Calculations on NiTa2Cl12 (No. 2) (uniaxial [100] strain of -3.6%) with r2SCAN+rVV10 yield a mean atomic volume of 22.9 Å³ per atom.
With MS2, we obtain for VMoP2 (No. 187) (remark: doubtful: it includes the strain energy of another functional's geometry) a ΔE vs. P63/mmc order of 34.27 meV/atom.
Calculations on MgBePb2P4 (No. 82) with DFT-PBEsol yield a mean atomic volume of 23.2 Å³ per atom.
With r2SCAN+D3(BJ)+SOC, we obtain for C28H10F8Te4 (No. 14) a calculated minimum direct band gap of 1.477 eV.
With DFT-PBEsol, we obtain for Mn3Co (No. 139) an electronic DOS in a window of about ±0.2 eV centered on the Fermi energy of 1.443 states/eV per atom.
With MACE-MPA-0 (machine-learned potential), we obtain for Hf2RuAl3 (No. 194) an arithmetic mean of the Voigt and Reuss shear moduli of 68.97 GPa, a VRH Young's modulus of 178.6 GPa, a C11 of 214.1 GPa, a C12 of 107.1 GPa, a C13 of 104.1 GPa and a C33 of 250.2 GPa.
With rVV10, we obtain for C7H5Cl2NO2 (No. 2) (at the lattice parameters of C7H5Br2NO2) (remark: doubtful) a CBM effective mass of 5.88 mₑ.
With DFT-PBEsol, we obtain for Co5PdGe3 (Amm2) a crystal density of 9.333 g/cm^3, a mean NN distance of 2.315 angstrom, a cell parameter a of 3.556 angstrom, a unit-cell edge length b of 10.46 angstrom, a lattice parameter c of 5.919 angstrom and a first-shell ⟨d⟩ at the Co site of 2.520 angstrom.
Calculations on BaCu4Se3 (Cmcm) with DFT (LDA) yield an electronic DOS in a window of about ±0.4 eV centered on the Fermi energy of 0.070 states/eV per atom.
With PET-OMAD-S (machine-learned potential), we obtain for SrIn2CdCl6 (No. 146) a lowest optical phonon frequency at Γ (imaginary shown as negative) of 42.72 cm-1.
In experiments on LaRu2Si2 (I4/mmm), a = 4.22, c = 9.951 Å (diffraction). With DFT-PBEsol, we obtain for LaRu2Si2 (No. 139) a crystal density of 7.599 g/cm^3, a mean NN distance of 2.546 angstrom, a cell parameter a of 4.199 angstrom, a lattice parameter c of 9.847 angstrom and an avg. NN distance at the La site (16 neighbors) of 3.250 angstrom.
With PET-OMat-S (machine-learned potential), we obtain for RhSnTe (No. 14) a lowest optical phonon frequency at Γ (imaginary shown as negative) of 60.89 cm-1.
In experiments on VFe (CuZn type, Pm-3m), the saturation moment per atom is 0.49 μB (0 K, ordered state). Calculations on VFe (No. 123) with PBEsol+SOC yield a net magnetic moment μ of 0.79 μ_B/atom.
Calculations on Rh2Ni7 (Fmmm) with DFT-HSE06 (remark: doubtful: the cell isn't fully relaxed) yield an E_form of -0.12 eV atom⁻¹.
With MACE-MPA-0 (machine-learned potential), we obtain for Ta3Mn8Zn (No. 156) a C44 of 64.23 GPa, a Hill-averaged Poisson ratio of 0.346, a longitudinal sound velocity v_l (polycrystalline) of 5.122 km/s, a transverse elastic wave velocity in the polycrystal of 2.487 km/s and a θ_D from the mean sound velocity of 355.2 K.
Calculations on Ni9ZnSb2 (P4/mmm) with DFT-HSE06 (remark: doubtful) yield a mean atomic volume of 12.3 Å³ per atom.
Calculations on SrMnIrAs2 (No. 22) with DFT-PBEsol yield a crystal density of 8.366 g/cm^3, a mean NN distance of 2.599 angstrom, a cell parameter a of 5.596 angstrom, a unit-cell edge length b of 5.598 angstrom, a lattice parameter c of 12.28 angstrom and an avg. NN distance at the Ir site (4 neighbors) of 2.437 angstrom.
Calculations on In3Ga2As5 (No. 119) with DFT-HSE06 (remark: doubtful: it includes the strain energy of another functional's geometry) yield an E_form of -0.39 eV atom⁻¹.
Calculations on MgZnHg2SeTe3 (No. 6) with SCAN0 yield a calculated bandgap energy of 1.61 eV.
Calculations on MnNi7 (Cmmm) (on the lattice of MnPd7) with DFT-PBEsol yield a net magnetic moment μ of 1.07 μ_B/atom.
With DFT-PBEsol, we obtain for Ta4Au (No. 87) (remark: without LO-TO splitting) a maximum zone-center phonon frequency (no LO-TO splitting) of 183 cm-1.
Calculations on C2H6Cd (No. 14) (2 GPa) with r2SCAN+D4+SOC yield a calculated bandgap energy of 4.20 eV.
With EAM (force field), we obtain for Fe8Co3Pt2Ni3 (Amm2) (-1.6% biaxial strain in the (100) plane) a strain energy of 4.769 meV/atom and an avg. in-plane stress (+ = tension) of -4.142 GPa.
With DFT-PBEsol, we obtain for MnFe3 (R-3m) a cell parameter a of 7.885 angstrom, a lattice parameter c of 2.389 angstrom, a crystal density of 8.614 g/cm^3 and a mean NN distance of 2.389 angstrom.
With rVV10, we obtain for C6H6N4O2 (No. 2) (6 GPa) (remark: doubtful: the cell isn't fully relaxed) an orientationally averaged effective hole mass (harmonic average) of 3.905 mₑ.
With DFT-r2SCAN, we obtain for Tl2PdF3Br (Amm2) (+4.5% shear strain between [001] and [100]) a strain energy of 1.053 meV/atom and a shearing stress of 0.338 GPa.
Calculations on Mg2Zn3Se4Te (No. 44) with MACE-MPA-0 (machine-learned potential) yield an E_form of -0.86 eV atom⁻¹.
Calculations on HfTe (No. 187) with DFT-PBEsol yield an electronic DOS in a window of about ±0.2 eV centered on the Fermi energy of 0.117 states/eV per atom.
With rVV10, we obtain for CH7N7O4 (No. 7) (+1.5% (001) biaxial strain, out-of-plane dimension fixed) (remark: doubtful) an orientationally averaged effective hole mass (harmonic average) of 4.981 mₑ.
Calculations on Li2CdGeTe4 (No. 121) with GAM yield a CBM effective mass of 0.14 mₑ.
Calculations on HfOI2 (No. 160) (1.5 GPa) with rev-vdW-DF2 yield an optical transition energy (median) of 4.521 eV.
Calculations on SnPt3S4Se4 (No. 156) (0.5 GPa) with HSE06+D3(BJ) yield a calculated bandgap energy of 0.33 eV.